Simulation summary

We ran PBEsol+DMFT on a BaRuP(100) slab (space group P4/nmm, No. 129) (film thickness 4.0 Å) and found that its calculated band gap is 0.00 eV.

We ran PBEsol on Ta_Ni in ilmenite nickel titanium oxide (1 out of 8) (remark: not the ground state) and found that its total spin magnetic moment of the cell is 11 μ_B and its largest single-site spin moment (m_max) is 1.360 μ_B.

When Sn_Sb in ullmannite-type IrSbSe (1 out of 8) is calculated with r2SCAN, the calculated largest energy gap near the Fermi level is 1.272 eV and the calculated gap between the highest occupied and lowest unoccupied levels is 0.000 eV.

When W8Mo (space group I4/mmm, No. 139) is calculated with PBEsol (remark: without LO-TO splitting), the highest Γ-point phonon frequency is 238 cm⁻¹.

When La2AlSi (space group Amm2, No. 38) is calculated with PBEsol, the vt (polycrystal) is 2.115 km/s and the ΘD (elastic) is 236.9 K.

We ran HSE06 on powellite (calcium molybdenum oxide) and found that its calculated largest energy gap near the Fermi level is 5.066 eV and its calculated gap between the highest occupied and lowest unoccupied levels is 5.066 eV. When it is measured, the band gap is 4.76 eV (single crystal, optical absorption edge).

We ran r2SCAN on Cd substituting for Ga in Ga2Al (space group P4/mmm) (1 in 36) and found that its lattice constant a is 2.889 Å, its lattice constant c is 6.386 Å, its mean distance between the dopant and its 9 nearest neighbours is 2.907 Å and its ΔV_atom/V_atom is 0.471 %.

We ran r2SCAN on CdPbP2 (space group I-42d, No. 122) and found that its second-order elastic constant C44 is 36.34 GPa, its Poisson's ratio νH in the Hill approximation is 0.297, its aggregate compressional wave velocity VP is 3.952 km/s, its vt (polycrystal) is 2.123 km/s and its ΘD (elastic) is 235.0 K.

We ran r2SCAN on Au_Pd in La2Ir3PdAl4 (space group P-4m2, No. 115) (1 out of 4) and found that its DOS near EF (about ±0.4 eV) is 0.624 states/eV per atom.

We ran LDA on neutral Ag_La in LaAg2O4 (space group C2/c, No. 15) (28 atoms per supercell, pure elements as reference) (remark: doubtful: it includes the strain energy of another functional's geometry) and found that its formation energy is 9.55 eV.

When neutral As_i in In2GaAl3As6 (space group P3m1, No. 156) (36 atoms per supercell, pure elements as reference) is calculated with PET-OMat-S+D3(BJ) (machine-learned potential), the formation energy is 2.53 eV.

We ran HSE06 on the (010) surface of AgNi2GaF8 (space group Cmmm) (10.1 Å film) and found that its calculated band gap is 3.36 eV.

When a neutral Ti-on-Pt antisite (site 4 of 4) in TiPt4Se8Te2 (space group P3m1) (45-atom cell) is calculated with mBEEF, the DOS near EF (about ±0.4 eV) is 0.389 states/eV per atom, the spin polarisation in the vicinity of the Fermi level is 12.15 %, the total spin magnetic moment of the cell is 0.379 μ_B and the largest single-site spin moment (m_max) is 0.162 μ_B.

We ran PBEsol on a PtPd3Au2(101) slab (space group P4/mmm, No. 123) (film thickness 13.6 Å) and found that its DOS near EF (about ±0.2 eV) is 1.315 states/eV per atom.

When Cu_Ni in SrNi2Ge (space group P63/mmc, No. 194) (1 out of 16) is calculated with r2SCAN, the DOS near EF (about ±0.4 eV) is 0.560 states/eV per atom.

When neutral v_Ru in a sheet of Ag2RuBr6 (periodic cell with 36 atoms) is calculated with r2SCAN (remark: doubtful), the work function φ is 6.48 eV.

When a GaB3N3P(11-20) slab (space group P3m1, No. 156) (film thickness 5.8 Å) is calculated with HSE06, the EA is 3.43 eV.

We ran WC on Co3Al (space group Fm-3m, No. 225) and found that its magnetization M is 0.98 Bohr magnetons per atom.

We ran TM on the (001) surface of Tl2ZrBr6 (space group C2/m) (12.2 Å film) and found that its EA is 3.91 eV.

When Eu_Ba in Ba4As (space group I4/m, No. 87) (1 out of 20) is calculated with HSE06 (remark: doubtful: the cells may differ in a second way, such as a distortion that only some of them made, so their differences needn't come from the stated change), the ΔE_sub is 0.02 eV.

When a MgPdF4(010) slab (space group Cmmm, No. 65) (film thickness 13.3 Å) is calculated with PBEsol, the DOS near EF (about ±0.2 eV) is 0.695 states/eV per atom.

We ran HSE06 on La3Cu4P4O2 (space group I4/mmm, No. 139) and found that its DOS near EF (about ±0.4 eV) is 0.227 states/eV per atom.

When MgZr2Pd9 (space group P4/mmm) is calculated with r2SCAN-L, the DOS near EF (about ±0.4 eV) is 0.498 states/eV per atom.

We ran HSE06 on a TiWSi(001) slab (space group Pnma, No. 62) (film thickness 8.0 Å) and found that its work function φ is 4.54 eV.